{"formula": "Ga6Fe6Gd", "sg": "Immm", "xc": "r2SCAN", "cell volume per atom [Å³ per atom]": 14}
{"formula": "PtMn2Te3I2", "sg": "P63/mmc", "case": "transition: Néel", "xc": "r2SCAN linear response, Monte Carlo", "Néel point calculated by the linear-response method [K]": 131}
{"formula": "GaCuGe2N4", "sg": "Pc", "xc": "r2SCAN", "magnetic moment per atom [μ_B/atom]": 0.0}
{"formula": "Os3WTa2", "sg": "P63/mmc", "xc": "r2SCAN", "cell volume per atom [Å³ per atom]": 16}
{"formula": "scheelite-type lead tungsten oxide", "sg": "I41/a", "experiment": "optical gap 3.8 eV (Urbach fit of room-temperature absorption edge)", "xc": "r2SCAN", "calculated energy gap [eV]": 3.7}
{"formula": "LiCo6Ge6", "sg": "P6/mmm", "xc": "r2SCAN", "E_form [eV/atom]": -0.1}
{"formula": "BiPbO2Cl", "sg": "Cmmm", "experiment": "BiPbO2Cl (perite, Cmcm): density 8.16 g/cm³", "xc": "r2SCAN+rVV10", "density ρ [g cm⁻³]": 8.32, "cohesive energy Ec [eV/atom]": 4.02}
{"formula": "Sc3CNF2", "sg": "P21/m", "case": "compare: mixture", "xc": "RPBE", "V0 (RPBE) [Å³ per atom]": 14.76, "RPBE formation energy [eV/atom]": -2.172}
{"formula": "MnNi2LiO6", "sg": "C2", "xc": "r2SCAN+U", "cell volume per atom [Å³ per atom]": 10}
{"formula": "PtPdBr4", "sg": "C2/c", "xc": "HSE06", "calculated minimum vertical gap between the valence and conduction bands [eV]": 1.66}
{"formula": "Mn2Se2O7", "sg": "C2", "xc": "HSE06", "calculated minimum vertical gap between the valence and conduction bands [eV]": 3.13, "density ρ [g cm⁻³]": 4.07}
{"formula": "β-TaON", "sg": "P21/c", "experiment": "smallest direct gap 2.67 eV (powder, optical)", "xc": "HSE06", "calculated minimum vertical gap between the valence and conduction bands [eV]": 3.37}
{"formula": "InCa2RbBr6", "sg": "P21/m", "xc": "r2SCAN+rVV10", "density ρ [g cm⁻³]": 3.94, "energy relative to competing phases [meV/atom]": 4, "cohesive energy Ec [eV/atom]": 3.62}
{"formula": "MgBaSi", "sg": "P-62m", "xc": "r2SCAN", "magnetic moment per atom [μ_B/atom]": 0.0}
{"formula": "Pd2S3Cl", "sg": "C2/m", "xc": "HSE06", "calculated minimum vertical gap between the valence and conduction bands [eV]": 1.53}
{"formula": "Na2CaO2", "sg": "P-3m1", "xc": "r2SCAN", "cell volume per atom [Å³ per atom]": 14}